Simulation summary

With PBEsol, we obtain for Ga2MnSi [Fm-3m] (with the lattice vectors of Ni2MnSi) a max. atomic spin moment ms of 0.281 μ_B.
Calculations on BeGeP2 [R3m] with MACE-MPA-0 (machine-learned potential) yield a ΔEf of -0.2 eV per atom.
Calculations on AlBP2 [P3m1] (-2% (0001) biaxial strain) with PBEsol yield a strain energy per atom of 9.781 meV per atom and a ⟨σ∥⟩ (tension positive) of -5.084 GPa.
Calculations on HoFe2Sn2 [I4/mmm] with PBEsol yield a net magnetic moment μ of 1.7 Bohr magnetons per atom.
With PBEsol, we obtain for SnSiO4 [P2_1/c] a smallest first-neighbour distance of tin of 2.025 Å and a longest Sn bond length in the first coordination shell of 2.090 Å.
With PBEsol, we obtain for CrMoC2 [R-3m] (at 9 GPa) a theoretical band gap of 0.0 eV.
Calculations on ceria (CeO2) [Fm-3m] with PBEsol yield a volume per atom of 13 A^3/atom. As measured, it has a volume of 13.20 Å³/atom (diffraction).
With PBE, we obtain for MgZnSiO4 [I2_12_12_1] an electron effective mass m* of 0.37 m_0.
Calculations on scandium aluminate perovskite [Pnma] (+1.2% (001) biaxial strain) with PBE yield a lattice parameter a of 5.327 Å, a unit-cell edge length b of 7.387 Å, a unit-cell edge length c of 4.934 Å, a mass per unit volume of 4.103 g/cc, a ⟨dNN⟩ of 1.946 Å and a smallest first-neighbour distance of aluminum of 1.899 Å. As measured, ScAlO3 (Pnma) has a = 5.232, b = 7.205, c = 4.937 Å (283 K, diffraction, on the paper's own axes). As measured, unstrained ScAlO3 (perovskite, Pnma) has a density of 4.28 g/cm³.
With GFN1-xTB (tight binding), we obtain for NbW2MoS8 [P3m1] a D(E) averaged from about 0.4 eV below to about 0.4 eV above EF of 0.257 states/eV per atom.
With LDA, we obtain for PbZnSSe [P3m1] (-3% uniaxial strain along [0001]) a volume per atom of 22 A^3/atom.
With PBEsol, we obtain for cubic pyrochlore calcium pyrotantalate a theoretical smallest direct gap of 2.408 eV.